We ran r²SCAN on an orthorhombic HfCoAs(013) slab (Pnma, orthorhombic) (ISPIN = 1) and found that its E<sub>vac</sub> − E<sub>F</sub> is 4.0 eV.
When rhombohedral Y<sub>2</sub>AsTe (R-3m, rhombohedral) is calculated with r2SCAN+rVV10, the net magnetic moment μ is 0.0 μB per atom.
When a rhombohedral Zr<sub>2</sub>FeNiSb<sub>2</sub>(10-14) slab (R3m, rhombohedral) (ISPIN = 1) is calculated with r²SCAN (remark: may be polar), the specific surface energy is 1.9 J m-2.
We ran r²SCAN on Mg15Hf48SnN16 (Fmm2) and found that its density ρ is 10.86 g cm⁻³, its energy relative to competing phases is 93 meV atom⁻¹, its crystal binding energy relative to isolated atoms is 5.90 eV/atom and its electronic density of states at the Fermi level N(E<sub>F</sub>) is 0.55 per eV per atom.
We ran r²SCAN on orthorhombic KLaSiO<sub>4</sub> (Pnma, orthorhombic) and found that its K<sub>0</sub> is 92 GPa.
We ran r²SCAN on a neutral Mn-site vacancy in trigonal TiMnFe<sub>4</sub> (P-3m1, trigonal) (manganese-rich environment) and found that its formation enthalpy is 1.4 eV.
When Y3ZrN4 (Cmmm) is calculated with r²SCAN, the mean atomic volume is 14 Å³ per atom.
When rhombohedral Nb<sub>5</sub>W<sub>2</sub> (R-3m, rhombohedral) is calculated with r²SCAN, the mean energy for a set of vacant lattice sites is 2.70 eV.
We ran the study of doping limits (r2SCAN, against HSE06's band edges) on MgGa2SnN4 (I-42m) and found that its n-type Fermi-level limit below E<sub>C</sub> is 0.24 eV, its p-type pinning energy relative to the VBM is 1.48 eV and its larger of the doping-limit offsets E<sub>C</sub> − E<sub>lim</sub>(n) and E<sub>lim</sub>(p) − E<sub>V</sub> is 1.48 eV.
When monoclinic BaSr<sub>4</sub>O<sub>5</sub> (C2/m, monoclinic) is calculated with DD-r2SCANH with spin-orbit coupling, the DD-r2SCANH minimum direct gap minus fundamental gap is 0.04 eV.
When a tetragonal La<sub>4</sub>Bi<sub>2</sub>Te(213) slab (I-42d, tetragonal) is calculated with r²SCAN, the specific surface energy is 0.8 J m-2.
When SmAl₃(BO₃)₄ (R32, No. 155) is calculated with r²SCAN, the optical dielectric constant calculated with r2SCAN is 3.11.
When a rhombohedral La<sub>4</sub>Ti<sub>3</sub>O<sub>12</sub>(0001) slab (R-3, rhombohedral) is calculated with band alignment (HSE06, as a correction to r2SCAN), the HSE06 conduction band offset relative to GaN is 1.71 eV, the HSE06 VBO for holes coming from GaN is -0.26 eV and the HSE06 barrier min(Φ<sub>e</sub>, Φ<sub>h</sub>) for injection from GaN at the most stable surface is -0.26 eV.
We ran r2SCAN+rVV10 on HfSnS3 (Pnma) and found that its net magnetic moment μ is 0.0 μB per atom.
We ran r2SCAN+rVV10 on a rhombohedral Ra<sub>4</sub>CoO<sub>6</sub>(11-20) slab (R-3c, rhombohedral) (ISPIN = 1) and found that its E<sub>vac</sub> − E<sub>F</sub> is 2.4 eV.
When orthorhombic Cd<sub>2</sub>SnO<sub>4</sub> is calculated with r²SCAN, the average electron effective mass is 0.19 m₀. In experiments on Cd2SnO4 (phase not stated), the electron mass is 0.11 m_e (film, 4.7e+19 carriers per cm³, degenerate n-type, varies with carrier density).
When zinc-blende GaSb (ISPIN = 1) is calculated with r2SCAN+rVV10, the mean atomic volume is 28 Å³ per atom.
When a monoclinic CuSi<sub>2</sub>P<sub>3</sub>(13-3) slab (Cc, monoclinic) is calculated with r2SCAN+rVV10, the specific surface energy is 1.1 J m-2.
When orthorhombic MoCr<sub>11</sub>Si<sub>24</sub> (F222, orthorhombic) is calculated with r2SCANh, the calculated bandgap is 1.1 eV.
We ran r²SCAN on a dilute As solute in Zr3Si2 (P4/mbm) and found that its enthalpy of dissolution per As atom is -2.50 eV, its E<sub>sol</sub>(As) at the solubility limit is 0.02 eV and its V(cell with one As solute) − V(pristine cell) is 1.0 Å³.
We ran r2SCAN+D4 on orthorhombic Nd<sub>2</sub>Te<sub>5</sub> (Cmcm, orthorhombic) and found that its mean atomic volume is 31 Å³ per atom. In the lab, it shows a volume of 30.62 Å³/atom (diffraction).
We ran r2SCAN+rVV10 on SmCoGa4 (Cmcm) (remark: 4f moments left out) and found that its net magnetic moment μ is 0.0 μB per atom.
When monoclinic Bi<sub>4</sub>P<sub>3</sub>Te (Pm, monoclinic) is calculated with r²SCAN, the net magnetic moment μ is 0.0 μB per atom.
When monoclinic Na<sub>5</sub>P<sub>3</sub>O<sub>10</sub> (C2/c, monoclinic) is calculated with r2SCAN+rVV10, the depth of the hole polaron level is 2.66 eV and the self-trapping energy E<sub>ST</sub> of a hole is 1.114 eV.
When monoclinic TeSe<sub>6</sub>Cl<sub>2</sub> (C2/c, monoclinic) is calculated with HSE06, the calculated bandgap is 2.4 eV.
We ran HSE06+D3 on a neutral S-site vacancy in rhombohedral Bi<sub>2</sub>GeS<sub>4</sub> (R-3m, rhombohedral) (sulfur-rich environment) and found that its formation enthalpy is 1.7 eV.
We ran r2SCAN+rVV10 on orthorhombic LuIn<sub>2</sub> (Cmmm, orthorhombic) and found that its shear modulus G is 42 GPa and its tensile modulus is 105 GPa.
When cubic CaLa<sub>31</sub> (Pm-3m, cubic) is calculated with r²SCAN, the E<sub>form</sub> is 0.0 eV/atom.
We ran HSE06 on hexagonal BaTiO<sub>3</sub> (P6<sub>3</sub>/mmc, hexagonal) and found that its electron complexity factor (HSE06) is 0.9, its effective mass m* of electrons along the axis of smallest mass from the HSE06 hybrid functional is 0.74 m₀, its HSE06 electron effective mass along the heaviest direction is 0.84 m₀, its smallest HSE06 direct gap between the first and second conduction bands near the band edge is 0.19 eV, its assured Fermi surface complexity factor for electrons from HSE06 is 0.9 and its assured conduction-band density of states effective mass at the HSE06 level is 0.72 m₀.
We ran r²SCAN on Ga as a dilute alloying solute in rhombohedral PtGe<sub>64</sub> (R-3m, rhombohedral) and found that its enthalpy of dissolution per Ga atom is -0.28 eV, its E<sub>sol</sub>(Ga) at the solubility limit is 0.15 eV and its V(cell with one Ga solute) − V(pristine cell) is 0.2 Å³.
We ran r²SCAN on an orthorhombic FeIr<sub>2</sub>(013) slab (Immm, orthorhombic) and found that its r2SCAN molecular adsorption energy of H<sub>2</sub>O is -0.60 eV.
We ran HSEsol on monoclinic CaNbO<sub>4</sub> (P2<sub>1</sub>/c, monoclinic) and found that its mean atomic volume is 12 Å³ per atom.